AlCsSSe (#40)
functional: PET-OMAD-S (machine-learned potential)
mean atomic volume: 34.8 Å^3/atom

CaGeTe2 (#166), under 1 GPa
functional: GGA-PBEsol
mean atomic volume: 28.2 Å^3/atom

molybdenum (#229), [110] axis strained uniaxially by -1%
functional: r²SCAN
mean atomic volume: 15.6 Å^3/atom
expt.: unstrained Mo (Im-3m): volume = 15.58 Å³/atom (diffraction)

PtWZr6 (#139)
functional: GAM
mean atomic volume: 21.1 Å^3/atom

AgAu2 (#139)
functional: MACE-MPA-0 (machine-learned potential)
mean atomic volume: 18.2 Å^3/atom

CrB-type GeY (#63), [100] axis strained uniaxially by -2.4%
functional: optB88-vdW
mean atomic volume: 23.1 Å^3/atom

ordered In0.6Al0.4N (#119)
functional: r2SCAN+D4
mean atomic volume: 13.2 Å^3/atom

MgNY3 (#221)
functional: GGA-PBEsol
mean atomic volume: 22.4 Å^3/atom

InSbS3 (Cmc21)
functional: PET-OMat-S+D3(BJ) (machine-learned potential)
mean atomic volume: 23.4 Å^3/atom

ScCoIr2B2 (Cccm), -1% biaxial strain in the (010) plane
functional: r2SCAN+SOC
mean atomic volume: 11.9 Å^3/atom

F4Fr2H2KSb (#139)
functional: MS-PBEl
mean atomic volume: 23.4 Å^3/atom

ZnCdAs2O7 (Cc)
functional: r²SCAN
mean atomic volume: 12.8 Å^3/atom